{"compound": "Sc6Sn2O", "space_group": "Fm-3m", "method": "r²SCAN", "density [g/cm³]": 4.84, "energy above competing phases [meV/atom]": 47, "cohesive energy [eV/atom]": 4.84, "states at Fermi level [per eV per atom]": 0.53}
{"compound": "Mg2Rh5ZnB2", "space_group": "P4/mbm", "method": "r²SCAN", "shear modulus [GPa]": 93, "Young's modulus [GPa]": 240}
{"compound": "Nb2MnFe3", "space_group": "P63/mmc", "system": "neutral missing Mn atom", "method": "r²SCAN", "change of the net moment by a vacancy [μB]": -1.92}
{"compound": "TmNiGe3(111)", "space_group": "Cmmm", "system": "without spin polarization", "method": "r²SCAN", "surface energy [J/m²]": 1.17}
{"compound": "Zr2Ta3Ge4", "space_group": "P21/c", "method": "r2SCAN+rVV10", "density [g/cm³]": 10.86, "energy above competing phases [meV/atom]": -54, "cohesive energy [eV/atom]": 6.62, "states at Fermi level [per eV per atom]": 0.33}
{"compound": "ScWO4", "space_group": "P-1", "method": "r2SCAN+U", "remark": "the magnetic order is undecided", "largest atomic moment [μB]": 0.40, "magnetisation [T]": 0.17, "lead of parallel spins over the best other order [meV per magnetic atom]": 0.0}
{"compound": "Ca3V2O8", "space_group": "C2/m", "method": "r²SCAN", "formation energy [eV per atom]": -3.08, "lab value": "Ca3V2O8 (R3c): formation enthalpy = -3777.9 kJ/mol (298 K)"}
{"compound": "LuYO2F2(11-20)", "space_group": "R3m", "method": "r²SCAN", "surface energy [J/m²]": 1.27}
{"compound": "Dy4Ni3Ge", "space_group": "Pmm2", "method": "r2SCAN+rVV10", "density [g/cm³]": 9.24, "energy above competing phases [meV/atom]": 40, "states at Fermi level [per eV per atom]": 0.67}
{"compound": "MgIn2Se2S2", "space_group": "R-3m", "method": "r²SCAN", "density [g/cm³]": 4.30, "energy above competing phases [meV/atom]": 1, "cohesive energy [eV/atom]": 3.49}
{"compound": "Hf2RuOs(110)", "space_group": "Fm-3m", "method": "the study of adsorption in HSE06+D4 (starting from r2SCAN's structures)", "adsorption energy of H by HSE06+D4 [eV]": -1.43}
{"compound": "MgTa2N3", "space_group": "P63/mcm", "system": "Li interstitial defect", "method": "the study of a defect (r2SCAN, against HSE06's band edges)", "defect's formation energy in mid-gap, under the growth that favours it [eV]": 4.62, "interstitial's formation energy in mid-gap, from its element [eV]": 4.55}
{"compound": "Li4UO5", "space_group": "I4/m", "method": "r²SCAN", "shear modulus [GPa]": 55, "Young's modulus [GPa]": 137}
{"compound": "Sr24TiGe7O40", "space_group": "Imm2", "method": "r2SCANh", "theoretical band gap with spin-orbit coupling [eV]": 4.42, "density [g/cm³]": 5.15, "energy above competing phases [meV/atom]": 30}
{"compound": "CaNi7O12(100)", "space_group": "Im-3", "method": "r²SCAN", "surface energy [J/m²]": 1.37}
{"compound": "Ti9C2N4(10-12)", "space_group": "P-3c1", "method": "the study of adsorption in HSE06+D4 (starting from r2SCAN's structures)", "adsorption energy of H by HSE06+D4 [eV]": -1.34, "adsorption energy of N by HSE06+D4 [eV]": -2.39, "adsorption energy of H less that of N by HSE06+D4 [eV]": 1.06}
{"compound": "calcium ferrite-type strontium indium oxide", "method": "r²SCAN", "volume [Å³ per atom]": 13.3, "lab value": "volume = 13.10 Å³/atom (diffraction)"}
{"compound": "Ca4Ta6O19", "space_group": "I23", "system": "Zn interstitial defect", "method": "the study of a defect (r2SCAN, against HSE06's band edges)", "defect's formation energy in mid-gap, under the growth that favours it [eV]": -1.16, "interstitial's formation energy in mid-gap, from its element [eV]": -1.16}
{"compound": "LaHfSbO6(0001)", "space_group": "P312", "system": "atoms: as cut, against: SiC", "method": "band alignment (HSE06, as a correction to r2SCAN)", "barrier for electrons from cubic SiC by HSE06 [eV]": 6.31, "barrier for holes from cubic SiC by HSE06 [eV]": -3.27, "limiting barrier from cubic SiC by HSE06 [eV]": -3.27}
{"compound": "Sr3Co(CN)3", "space_group": "P63/m", "method": "r2SCAN+rVV10", "bulk modulus [GPa]": 68}
{"compound": "CuHg2AlTe4", "space_group": "I-4", "method": "HSE06", "theoretical band gap [eV]": 1.02}
{"compound": "vacancy-ordered double perovskite thallium hexachlorozirconate", "space_group": "Fm-3m", "method": "r2SCAN+rVV10", "magnetic moment [μB per atom]": 0.00}
{"compound": "epsilon-AuSn2(001)", "method": "RPBE", "adsorption energy of H by RPBE [eV]": 0.45}
{"compound": "Sc5GeTe4", "space_group": "I4/m", "system": "(001) surface", "method": "r²SCAN", "work function [eV]": 3.37}
{"compound": "CdZn2Se3", "space_group": "Cc", "system": "Cu substituting for Cd", "method": "the study of a defect in DD-RSH-CAM (with r2SCAN+rVV10's lattice and size correction)", "defect's acceptor level by DD-RSH-CAM, above the valence-band top [eV]": 1.58, "defect's deepest level by DD-RSH-CAM, from the nearer band edge [eV]": 1.08}
{"compound": "SbSe2", "space_group": "C2/m", "method": "HSE06+D3", "theoretical band gap [eV]": 0.98}
{"compound": "In2GeS(110)", "space_group": "I-42d", "method": "the study of adsorption in HSE06 (starting from r2SCAN's structures)", "adsorption energy of C by HSE06 [eV]": 4.22}
{"compound": "LiPtGa2", "space_group": "Fm-3m", "method": "r²SCAN", "bulk modulus [GPa]": 120}
{"compound": "Zn32Ta15AsO72", "space_group": "P3", "method": "HSE06", "theoretical band gap with spin-orbit coupling [eV]": 4.75}
{"compound": "LiAlS2", "space_group": "Pna21", "method": "HSE06", "magnetic moment [μB per atom]": 0.00}
{"compound": "MgTi11O20", "space_group": "Cm", "method": "r2SCAN+U", "bulk modulus [GPa]": 175}
{"compound": "Be2AlO2N", "space_group": "Cmc21", "method": "r²SCAN", "depth of the self-trapped hole's level [eV]": 1.94, "hole self-trapping energy [eV]": 0.738}